Q: What does PBEsol give for TiO₂ in Pnma?
A: The lowest zone-center optical phonon frequency (negative if imaginary) is 22.54 1/cm.

Task: estimate the PBEsol result for a sheet of Ba3SnO4 (+2% uniaxial strain along a shortest lattice vector).
Answer: unit-cell edge length b 7.855 Å, average nearest-neighbor distance 2.319 Å, thickness t measured between outermost atomic centres 2.207 Å, shortest bond length from Sn to its first coordination sphere 2.131 Å, longest Sn–X distance (X = first-shell neighbor) 2.131 Å and lateral strain ε_lat (in-plane) -0.646 %

Q: What does PBEsol give for BaSrTi₂O₆ in Amm2 (remark: doubtful: it includes the strain energy of another functional's geometry)?
A: The formation energy is -3.2 eV atom⁻¹.

Q: What does MACE-MPA-0 (machine-learned potential) give for InAlSb₂ in R3m (at 2 GPa)?
A: The lowest zone-center optical phonon frequency (negative if imaginary) is 37.38 1/cm.

Task: estimate the PBEsol result for CuAu-ordered InGaP2 in P-4m2.
Answer: cell volume per atom 23 Å³/atom

Task: estimate the PBEsol result for LiCo₆B₄ in P-6m2 (remark: doubtful).
Answer: cell volume per atom 8 Å³/atom

Task: estimate the PBE result for TaVCN in P3m1 (remark: doubtful: it includes the strain energy of another functional's geometry).
Answer: formation energy -0.6 eV atom⁻¹

Q: What does RPBE give for MgCdS₂ in R3m (+2% equibiaxial strain in (0001), other strain components zero)?
A: The lowest zone-center optical phonon frequency (negative if imaginary) is 68.02 1/cm.

Task: estimate the revTPSS result for cubic BaF₂ ((110) in-plane biaxial strain of -3%) (remark: without LO-TO splitting).
Answer: top zone-centre optical mode 267 1/cm
When unstrained BaF2 (fluorite, Fm-3m) is measured, the highest zone-centre phonon is 240.9 cm⁻¹ (single crystal, 300 K, Raman spectroscopy).

Task: estimate the PBE+U result for Co₃VAlO₆ in Cm.
Answer: formation energy -1.9 eV atom⁻¹

Task: estimate the PBEsol result for NaLiNb2O6 in R3.
Answer: cell volume per atom 11 Å³/atom

Q: What does PET-OMAD-S (machine-learned potential) give for InBPAs in Pmm2?
A: The lowest zone-center optical phonon frequency (negative if imaginary) is 95.61 1/cm.